Simulation summary

AlB3N2P2 [P3m1] was studied in r2SCAN+rVV10, where its electron band mass equals 0.34 mₑ.
Within PBEsol, FeTiLa2O6 [P4/mmm] is found to have a mass density of 6.935 g cm⁻³, a mean nearest-neighbour distance of 2.061 Å, a cell length a of 3.872 Å, a lattice parameter c of 7.625 Å and an average distance from the Fe site to its 6 nearest neighbors of 1.923 Å.
Ti3Hf2C5 [R-3m] ((0001) in-plane biaxial strain of +0.5%) was studied in PET-MAD-S 1.6 (machine-learned potential), where its volume per atom equals 11.2 Å³ per atom.
Within PET-OMat-S (machine-learned potential), Sc6TeSe5 [P3m1] (remark: doubtful: it includes the strain energy of another functional's geometry) is found to have an E_f of -1.36 eV atom⁻¹.
Ga2PAs [Pmn2_1] was studied in PBEsol, where its harmonic average of the effective mass of holes over crystal directions equals 0.153 mₑ, its Hill-averaged shear modulus GH equals 48.09 GPa, its polycrystalline Young's modulus (Hill) equals 119.4 GPa, its Poisson's ratio (Hill) equals 0.241 and its empirically estimated Vickers hardness equals 7.262 GPa.
Within PW91, PbZrBa2O6 [P4/mmm] is found to have a volume per atom of 15.9 Å³ per atom.
rutile-type zirconia ((001) in-plane biaxial strain of -2.25%) was studied in rigid-ion Morse (force field), where its E_strained − E_unstrained equals 18.64 meV per atom and its average in-plane normal stress (+ tensile, − compressive) equals -10.62 GPa.
HfSSe [P3m1] was studied in SevenNet-l3i5+D3(BJ) (machine-learned potential), where its bulk elastic modulus equals 44 GPa.
Within PBE, CdCsClI2 [Pmmm] (remark: doubtful) is found to have an electron band mass of 0.26 mₑ.
B4N3As [P-6m2] was studied in GFN1-xTB (tight binding) (remark: doubtful: it relaxed to a cell whose proportions differ from the given one's by over 8%), where its volume per atom equals 10.5 Å³ per atom.
chalcopyrite zinc germanium arsenide [I-42d] (-1% strain applied along the [001] axis) was studied in PBE (remark: without LO-TO splitting), where its highest Γ-point phonon frequency equals 258 cm^-1. When unstrained ZnGeAs2 (I-42d) is measured, the highest zone-centre phonon is 276 cm⁻¹ (room-temperature micro-Raman).
An ultrathin sheet of GaInS2 (biaxially strained in plane by +1%) was studied in optB86b-vdW, where its electron band mass equals 0.22 mₑ.
Within PET-OMAD-S (machine-learned potential), cubic strontium hafnate [Pm-3m] is found to have a volume per atom of 13.7 Å³ per atom.
Within GFN1-xTB (tight binding), Mo3WSe8 [Pmm2] ((010) in-plane biaxial strain of -2.4%) (remark: doubtful: it relaxed to a cell whose proportions differ from the given one's by over 8%) is found to have a volume per atom of 18.9 Å³ per atom.
Within PET-OMat-S (machine-learned potential), Ge3Si3N8 [Imm2] (-1.5% strain applied along the [100] axis) is found to have a volume per atom of 9.2 Å³ per atom.
Within PBE+U, Na3Tl3CoO4 [P63mc] is found to have a magnetic moment of 0.27 μB per atom.
TaNbSe5 [Amm2] was studied in LAK, where its electronic DOS in a window of about ±0.2 eV centered on the Fermi energy equals 0.552 states/eV per atom.
Al3GaN4 [P-43m] was studied in PBEsol, where its calculated smallest direct gap equals 3.316 eV. In experiments on Al0.75Ga0.25N (alloy, wurtzite, P63mc), the band gap is 5.25 eV (film, 300 K, deep-UV photoluminescence).
Sn3GeSi2N8 [Pm] ((010) in-plane biaxial strain of -1.6%) was studied in PBE, where its volume per atom equals 13.7 Å³ per atom.
Within LDA, CdMnSe2 [Cm] (+1.6% biaxial strain in the (010) plane) is found to have a harmonic average of the effective mass of holes over crystal directions of 0.961 mₑ and a max. atomic spin moment ms of 4.556 Bohr magnetons.
Within PBEsol+SOC, PdCd [P-6m2] (on the lattice of AgCd) is found to have an electronic DOS in a window of about ±0.2 eV centered on the Fermi energy of 0.497 states/eV per atom and an average vF of 6.814 10⁵ m/s.
CdLi2SiS4 [I-4] was studied in PBE, where its cell length a equals 5.650 Å, its lattice parameter c equals 10.65 Å, its mass density equals 2.759 g cm⁻³, its mean nearest-neighbour distance equals 2.280 Å, its shortest bond length from S to its first coordination sphere equals 2.150 Å and its largest S–ligand distance in the first coordination shell equals 2.552 Å. Experimentally, CdLi2SiS4 (orthorhombic, Pmn21) has a density of 2.88 g/cm³ (X-ray density).
NiRb4Si2O7 [P-1] was studied in PBE+U, where its max. atomic spin moment ms equals 1.740 Bohr magnetons.
Ru3Mn3AsP2 [P-62m] was studied in PET-OMat-S (machine-learned potential), where its volume per atom equals 13.8 Å³ per atom.
MgCd2HgSe4 [Cm] was studied in MACE-MPA-0+D3(BJ) (machine-learned potential), where its volume per atom equals 28.3 Å³ per atom.
wurtzite AlAs [P63mc] (+0.75% uniaxial strain along [1-100]) was studied in LDA, where its average strain perpendicular to the loading direction equals -0.188 %.
In2SeS [P-6m2] was studied in r2SCAN+D3(BJ), where its harmonic average of the effective mass of holes over crystal directions equals 0.244 mₑ.
NiCu3 [Cmmm] (at 1.5 GPa) was studied in EAM (force field), where its volume per atom equals 11.7 Å³ per atom.
MnPS4 [C2/m] was studied in rVV10, where its volume per atom equals 20.9 Å³ per atom.
TaTiSi2 [Pmm2] was studied in r2SCAN, where its electronic DOS in a window of about ±0.2 eV centered on the Fermi energy equals 0.486 states/eV per atom.
PbSnCaCl6 [P312] ((0001) in-plane biaxial strain of +1.2%) was studied in HSE06@PBE, where its calculated band gap equals 3.68 eV.
Within HSE06, MnTiSr2O6 [Fm-3m] (remark: not the ground state) is found to have a calculated band gap of 2.52 eV.